formula, space group, system, method, remark, net magnetic moment [μB per atom], measured
rhombohedral Cr₂Pt₂SnSb, "R3m, No. 160", -, DFT (PBEsol), not the ground state, 0.95, -
rhombohedral Al₃V₂As₃, "R32, No. 155", ferromagnetic (10-11) planes stacked antiferromagnetically, DFT (PBEsol), -, 0.00, -
B35 iron monogermanide, -, -, RPBE, -, 0.66, "FeGe (B20, P213): saturation moment per atom = 0.5 μB (bulk, field-saturated helimagnet)"
Co2AgCu, P2/m, +2.25% biaxial strain in the (001) plane, SCAN, -, 0.90, -
tetragonal Ba₂TiRuO₆, "P4/mmm, No. 123", -1.5% biaxial strain parallel to (001), DFT (PBE), doubtful, 0.01, -
Li2CoCrF7, C2/m, -, PBE+U, -, 0.27, -
orthorhombic Fe₂RhCo, "Cmmm, No. 65", +1.5% biaxial strain parallel to (100), DFT (PBEsol), -, 2.09, -
tetragonal PbFe₂F₈, "I422, No. 97", -, DFT (r2SCAN), -, 0.00, -
orthorhombic CrSBr (chromium thiobromide), "Pmmn, No. 59", ferromagnetic, DFT (r2SCAN), -, 1.00, "CrSBr (orthorhombic layered van der Waals, Pmmn): saturation moment per atom = 0.9167 μB (single crystal, in a saturating field, magnetization)"
trigonal Fe₂PdMn, "P3m1, No. 156", +1% biaxial strain parallel to (0001), DFT (r2SCAN), not the ground state, 2.35, -
cubic DyAl, "Pm-3m, No. 221", -, DFT (PBEsol), -, 2.36, -
MnZnO2, Pmc21, -2% biaxial strain in the (001) plane, optB88-vdW, -, 1.25, -
orthorhombic CdMn₂O₅, "Cmcm, No. 63", -, PBE+U, -, 0.75, -
tetragonal TiVO₄, "I-4m2, No. 119", +3.6% strain applied along the [001] axis, DFT (PBE), -, 0.17, -
orthorhombic HfVO₄, "Cmmm, No. 65", +1.5% biaxial strain parallel to (001), AM05, -, 0.17, -
tetragonal Cu₂GaVSe₄, "I-4, No. 82", at the lattice parameters of Cu₂GaAlSe₄, DFT (r2SCAN), -, 0.25, -